Calculated properties

crystal  space group  method  V/N [Å3/atom]  expt.
orthorhombic La4Ni3O10  No. 64  DFT-r2SCAN  12.2  volume 12.16 Å³/atom (diffraction)